DFT results

formula & symmetry & case & theory & result & experiment \\
\hline
BaPtC$_{3}$ & R$\bar{3}$m, No. 166 & - & r2SCAN meta-GGA & net magnetization 0.0 μB per atom & - \\
Cd$_{2}$PI & P$\bar{4}$2c, No. 112 & - & r2SCAN meta-GGA & minimum direct band gap in r2SCAN (starting point of the model) 1.48 eV & - \\
CsPb$_{7}$ & R$\bar{3}$m, No. 166 & - & r2SCAN meta-GGA & enthalpy of formation -0.1 eV atom⁻¹ & - \\
CaGa$_{2}$SiO$_{6}$ & P2$_{1}$, No. 4 & - & r2SCAN meta-GGA & net magnetization 0.0 μB per atom & - \\
TiAu$_{2}$Cd & Fm$\bar{3}$m, No. 225 & - & DFT (PBE) & net magnetization 0.0 μB per atom & - \\
Cs3Te & I-42m & - & r2SCAN+rVV10 & largest site-resolved magnetic moment 0.06 μB; magnetic polarization J 0.02 T; magnitude of the spin polarisation of the Fermi-level density of states 99 % & - \\
Ca$_{2}$NiFeO$_{6}$ & R$\bar{3}$, No. 148 & - & r2SCAN+U & ρ$_{calc}$ 4.63 g/cc; energy relative to competing phases 45 meV/atom; N(E$_{F}$) 0.16 per eV per atom & - \\
Zn$_{8}$Al & R$\bar{3}$m, No. 166 & - & r2SCAN meta-GGA & enthalpy of formation 0.0 eV atom⁻¹ & - \\
Hg$_{2}$Sn$_{3}$S$_{8}$ & R$\bar{3}$m, No. 166 & - & derived from perturbation theory for the dielectric response (r2SCAN) & greatest of the three principal refractive indices 2.94; mean Born dynamical charge on Sn 4.03 e & - \\
Zn$_{2}$SeCl$_{2}$ & P$\bar{4}$m2, No. 115 & - & G0W0 with spin-orbit coupling & calculated bandgap 3.5 eV & - \\
BaY$_{2}$Te$_{4}$ & Pnma, No. 62 & - & r2SCAN+rVV10 & cell volume per atom 35 Å3/atom & volume = 34.95 Å³/atom (diffraction) \\
Ca2CuCl5 & C2/m & - & r2SCAN+rVV10 & net magnetization 0.0 μB per atom & - \\
NaYPt$_{2}$Sb$_{2}$ & P6$_{3}$/mmc, No. 194 & - & r2SCAN meta-GGA & enthalpy of formation -0.8 eV atom⁻¹ & - \\
1T-titanium disulfide & - & - & optB86b-vdW & cell volume per atom 19 Å3/atom & volume = 18.96 Å³/atom (diffraction) \\
NaN & Immm, No. 71 & - & r2SCAN meta-GGA & net magnetization 0.0 μB per atom & - \\
Cs9Mo6Re5O40 & P1 & no spin & r2SCAN meta-GGA & ρ$_{calc}$ 4.45 g/cc; energy of cohesion 5.30 eV atom⁻¹ & - \\
Zintl phase sodium thallide & - & - & r2SCAN meta-GGA & enthalpy of formation -0.2 eV atom⁻¹ & formation enthalpy = -9 kcal/mol (298 K) \\
cesium lanthanum double tungstate (CsLaW$_{2}$O$_{8}$) & R$\bar{3}$, No. 148 & - & r2SCAN meta-GGA & ρ$_{calc}$ 5.32 g/cc; energy relative to competing phases 61 meV/atom; energy of cohesion 6.31 eV atom⁻¹ & - \\
Mg3H4F2 & C2/m & - & HSE06 hybrid DFT & calculated bandgap 5.9 eV & - \\
tetragonal PdBi$_{2}$ & - & - & r2SCAN meta-GGA & resistivity ρ at 300 K 40 micro-ohm cm & - \\
CdSb4Se7 & P-3m1 & - & r2SCAN+D4 & ρ$_{calc}$ 5.98 g/cc; energy relative to competing phases 24 meV/atom & - \\
alpha-potassium tetrabromozincate & - & - & r2SCAN+rVV10 & cell volume per atom 32 Å3/atom & volume = 33.26 Å³/atom (291 K, diffraction) \\
NbHSeS & P6$_{3}$mc, No. 186 & - & HSE06 hybrid DFT & calculated bandgap 2.1 eV & - \\
In2Te2S & Imm2 & - & HSE06 hybrid DFT & cell volume per atom 35 Å3/atom & - \\